Computed values

| formula | space group | method | result | observed |
|---|---|---|---|---|
| MoRuRhAl | P4mm | PET-OMat-S (machine-learned potential) | elastic constant C44 143.6 GPa; Poisson's ratio (Hill average) 0.290; longitudinal speed of sound in a polycrystal 6.248 km/s; transverse speed of sound in a polycrystal 3.400 km/s; elastic Debye temperature 466.7 K | - |
| Ba | Im-3m | LDA | elastic constant C44 12.19 GPa; Poisson's ratio (Hill average) 0.231 | C44 = 9.5 GPa (300 K, inelastic neutron scattering), Poisson's ratio = 0.28 (bcc) |
| rock-salt LaTe | Fm-3m | LDA | elastic constant C44 7.88 GPa; Drude plasma energy (mean over directions) 5.070 eV; resistivity times mean free path, ρλ (mean over directions) 13.52 10⁻¹⁶ Ω m²; Poisson's ratio (Hill average) 0.336 | - |
| L12 LiAl$_3$ | - | PW91 | elastic constant C44 36.80 GPa; Poisson's ratio (Hill average) 0.238; longitudinal speed of sound in a polycrystal 7.197 km/s; transverse speed of sound in a polycrystal 4.218 km/s; elastic Debye temperature 547.6 K | - |
| TiNbRu2 | P4/mmm | SevenNet-l3i5 (machine-learned potential) | elastic constant C44 55.93 GPa; Poisson's ratio (Hill average) 0.412; longitudinal speed of sound in a polycrystal 5.633 km/s; transverse speed of sound in a polycrystal 2.176 km/s; elastic Debye temperature 295.6 K | - |
| K2NiF4-type barium orthostannate | - | PET-OMAD-S (machine-learned potential) | elastic constant C44 39.55 GPa; Poisson's ratio (Hill average) 0.286; longitudinal speed of sound in a polycrystal 5.099 km/s; transverse speed of sound in a polycrystal 2.793 km/s; elastic Debye temperature 365.8 K | - |
| AgCuSn | F-43m | r2SCAN | elastic constant C44 24.58 GPa; Drude plasma energy (mean over directions) 8.367 eV; resistivity times mean free path, ρλ (mean over directions) 8.592 10⁻¹⁶ Ω m²; Poisson's ratio (Hill average) 0.378; longitudinal speed of sound in a polycrystal 3.764 km/s; transverse speed of sound in a polycrystal 1.670 km/s | - |
| MgCd$_2$S$_3$ | P3m1 | PET-OMAD-S (machine-learned potential) | elastic constant C44 14.64 GPa; Poisson's ratio (Hill average) 0.369; longitudinal speed of sound in a polycrystal 4.503 km/s; transverse speed of sound in a polycrystal 2.053 km/s; elastic Debye temperature 238.8 K | - |
| MgHgSe$_2$ | R3m | PET-OMAD-S (machine-learned potential) | elastic constant C44 11.29 GPa; Poisson's ratio (Hill average) 0.377; longitudinal speed of sound in a polycrystal 3.328 km/s; transverse speed of sound in a polycrystal 1.477 km/s; elastic Debye temperature 164.5 K | - |
| AgInTe2 | I-42d | PET-OMAD-S (machine-learned potential) | elastic constant C44 22.17 GPa; highest zone-centre vibration of the computed cell 165.7 cm⁻¹; Poisson's ratio (Hill average) 0.323; longitudinal speed of sound in a polycrystal 3.207 km/s; transverse speed of sound in a polycrystal 1.639 km/s; elastic Debye temperature 170.1 K | longitudinal speed of sound = 3.159 km/s (diamond-like, ceramic, ultrasonic resonance interference), transverse speed of sound = 1.516 km/s (diamond-like, ceramic, ultrasonic resonance interference), Debye temperature = 156 K (chalcopyrite, calorimetric, 0 K value, low-temperature specific heat) |
| In$_2$NP | P-4m2 | PBEsol | elastic constant C44 43.89 GPa; Poisson's ratio (Hill average) 0.328; Vickers hardness (empirical estimate) 5.344 GPa; longitudinal speed of sound in a polycrystal 4.930 km/s; transverse speed of sound in a polycrystal 2.493 km/s; elastic Debye temperature 306.4 K | - |
| B2 ZrRu | Pm-3m | LAK | elastic constant C44 72.23 GPa; Poisson's ratio (Hill average) 0.277; longitudinal speed of sound in a polycrystal 5.806 km/s; transverse speed of sound in a polycrystal 3.224 km/s; elastic Debye temperature 406.8 K | - |